SevenNet-0 (machine-learned potential) run on tetragonal Co2 Rh1 Ta1 (No. 123) finished: C44 = 60.00 GPa, ν (Hill average) = 0.388, polycrystalline longitudinal sound velocity = 4.816 km/s, transverse acoustic velocity vT in polycrystalline form = 2.060 km/s, elastic-constant Debye temperature TD = 293.8 K
SevenNet-0 (machine-learned potential) run on magnesium metagermanate ilmenite, keeping the MgCoO₃ lattice finished: C44 = 83.70 GPa, ν (Hill average) = 0.298, polycrystalline longitudinal sound velocity = 8.069 km/s, transverse acoustic velocity vT in polycrystalline form = 4.326 km/s, elastic-constant Debye temperature TD = 674.9 K [lab value: unstrained MgGeO3 (ilmenite structure, R-3): longitudinal speed of sound = 7.97 km/s (polycrystal), transverse speed of sound = 4.21 km/s (polycrystal)]
PET-OMat-S (machine-learned potential) run on YbZn2Sb2 (P-3m1) (remark: doubtful: it relaxed to a cell whose proportions differ from the given one's by over 8%) finished: C44 = 32.71 GPa, ν (Hill average) = 0.378, polycrystalline longitudinal sound velocity = 3.238 km/s, transverse acoustic velocity vT in polycrystalline form = 1.434 km/s, elastic-constant Debye temperature TD = 165.3 K [lab value: Debye temperature = 204 K (trigonal CaAl2Si2 type, calorimetric, specific heat)]
SevenNet-l3i5 (machine-learned potential) run on Ti4CrN5 (I4/m) finished: C44 = 91.34 GPa, ν (Hill average) = 0.311, polycrystalline longitudinal sound velocity = 8.543 km/s, transverse acoustic velocity vT in polycrystalline form = 4.476 km/s, elastic-constant Debye temperature TD = 704.4 K
PET-MAD-S 1.6 (machine-learned potential) run on hexagonal zinc selenide (ZnSe) (No. 186), keeping the ZnS lattice finished: C44 = 20.46 GPa
PET-OMat-S (machine-learned potential) run on tetragonal O2 Pr1 S1 V1 (No. 123) finished: C44 = 23.71 GPa, ν (Hill average) = 0.311, polycrystalline longitudinal sound velocity = 6.004 km/s, transverse acoustic velocity vT in polycrystalline form = 3.142 km/s, elastic-constant Debye temperature TD = 421.4 K
MACE-MPA-0 (machine-learned potential) run on trigonal Mo2 N3 Nb1 (No. 164) finished: C44 = 165.3 GPa, ν (Hill average) = 0.292, polycrystalline longitudinal sound velocity = 8.429 km/s, transverse acoustic velocity vT in polycrystalline form = 4.567 km/s, elastic-constant Debye temperature TD = 697.4 K
SevenNet-0 (machine-learned potential) run on Zr3HfO8 (R-3m) finished: C44 = 134.0 GPa, ν (Hill average) = 0.316, polycrystalline longitudinal sound velocity = 7.074 km/s, transverse acoustic velocity vT in polycrystalline form = 3.670 km/s, elastic-constant Debye temperature TD = 545.8 K
MACE-MPA-0 (machine-learned potential) run on tetragonal Bi1 K1 O6 Ru2 (No. 123) finished: C44 = 57.58 GPa, ν (Hill average) = 0.341, polycrystalline longitudinal sound velocity = 5.737 km/s, transverse acoustic velocity vT in polycrystalline form = 2.817 km/s, elastic-constant Debye temperature TD = 404.4 K
PET-OMat-S (machine-learned potential) run on BaMnPb2 (I4/mmm) (remark: not the ground state) finished: C44 = 7.80 GPa, ν (Hill average) = 0.319, polycrystalline longitudinal sound velocity = 2.279 km/s, transverse acoustic velocity vT in polycrystalline form = 1.175 km/s, elastic-constant Debye temperature TD = 121.2 K
SevenNet-0 (machine-learned potential) run on tetragonal zirconia finished: C44 = 5.52 GPa, ν (Hill average) = 0.381, polycrystalline longitudinal sound velocity = 5.930 km/s, transverse acoustic velocity vT in polycrystalline form = 2.603 km/s, elastic-constant Debye temperature TD = 384.9 K [lab value: Poisson's ratio = 0.31 (298 K, partially stabilised with 3 mol% Y2O3); ZrO2 (phase not stated): longitudinal speed of sound = 7020 m/s (ceramic, sample density 5.70 g/cm3), transverse speed of sound = 3660 m/s (ceramic, sample density 5.70 g/cm3)]
SevenNet-l3i5 (machine-learned potential) run on Pd3GaBiS2 (R-3m) finished: C44 = 25.31 GPa
MACE-MPA-0 (machine-learned potential) run on trigonal Bi1 Mn2 Sb1 Sr1 (No. 156) finished: C44 = 21.18 GPa
PET-OMat-S (machine-learned potential) run on tetragonal Ba2 Fe1 O6 Ti1 (No. 123) finished: C44 = 101.5 GPa, ν (Hill average) = 0.225, polycrystalline longitudinal sound velocity = 6.391 km/s, transverse acoustic velocity vT in polycrystalline form = 3.806 km/s, elastic-constant Debye temperature TD = 531.3 K
r2SCAN run on tetragonal As1 In2 Sb1 (No. 115) finished: C44 = 32.32 GPa, ν (Hill average) = 0.285, Vickers hardness HV from an empirical formula = 3.755 GPa, polycrystalline longitudinal sound velocity = 3.856 km/s, transverse acoustic velocity vT in polycrystalline form = 2.113 km/s, elastic-constant Debye temperature TD = 221.4 K
PBE run on B3NPAs (P3m1) finished: C44 = 121.0 GPa, ν (Hill average) = 0.288, Vickers hardness HV from an empirical formula = 12.63 GPa, polycrystalline longitudinal sound velocity = 8.409 km/s, transverse acoustic velocity vT in polycrystalline form = 4.592 km/s, elastic-constant Debye temperature TD = 693.5 K